With WC, we obtain for MnSbSe2I (C2/m) (spins alternating (001) planes) a highest spin moment of any atom of 4.155 Bohr magnetons.
Calculations on SnSi3C4 (P-43m) (-1.2% uniaxial strain along [111]) with DFT-r2SCAN yield a static dielectric constant of 10.9.
With DFT-r2SCAN, we obtain for Rb1 Sb2 (C2/m, no. 12) a lattice constant a of 14.08 Å, a unit-cell parameter b of 4.203 Å, a c of 8.717 Å, a mass per unit volume of 4.388 g/cm^3, an average nearest-neighbor distance ⟨d$_{NN}$⟩ of 3.177 Å and a β angle of the conventional unit cell of 105.2 °. In the lab, Rb1 Sb2 (C2/m) shows a = 14.03, b = 4.14, c = 8.557 Å (single crystal, single-crystal X-ray diffraction, on the paper's own axes).
Calculations on Ca1 Fe4 Zr1 (F$\bar{4}$3m, no. 216) with rev-vdW-DF2 yield a DOS near E$_F$ (about ±0.2 eV) of 0.762 states/eV per atom, a spin polarisation near the Fermi level of 10.86 % and a highest spin moment of any atom of 1.579 Bohr magnetons.
With DFT-PBEsol, we obtain for Al3 Cu3 Ni1 (Cm, no. 8) an E$_{form}$ of -0.31 eV atom⁻¹.
With rigid-ion Morse (force field), we obtain for rutile titanium dioxide (-3% (100) biaxial strain) (remark: without LO-TO splitting) a top zone-centre optical mode of 918 cm-1. In experiments on unstrained TiO2 (rutile, P42/mnm), the highest zone-centre phonon is 826 cm⁻¹ (B2g, highest Raman-active mode).
With PET-MAD-S 1.6 (machine-learned potential), we obtain for Cd1 Mg6 O8 Zn1 (P4/mmm, no. 123) (-0.75% (001) biaxial strain) a strain energy of 1.128 meV per atom and an average in-plane stress (tensile positive) of -2.467 GPa.
With DFT-PBE, we obtain for Ge8 Pd5 Pt3 (Pm, no. 6) (+0.5% (100) biaxial strain) a volume per atom of 16.8 Å³ per atom.
Calculations on lanthanum aluminate (Imma, no. 74) (at 2 GPa) with DFT-PBE yield a computed min. direct gap of 3.877 eV. Experimentally, LaAlO3 (R-3c) at ambient pressure has a band gap of 5.6 eV (single crystal, optical measurement).
With MACE-MPA-0 (machine-learned potential), we obtain for Ni1 Pd1 Ru2 Si2 (P$\bar{6}$m2, no. 187) a volume per atom of 12.8 Å³ per atom.
With PET-OMAD-S (machine-learned potential), we obtain for Tl2BrI (P4/mmm) an E$_{form}$ of -0.78 eV atom⁻¹.
With DFT-PBE, we obtain for HfZr2SiO8 (P-4m2) a computed bandgap energy of 1.64 eV.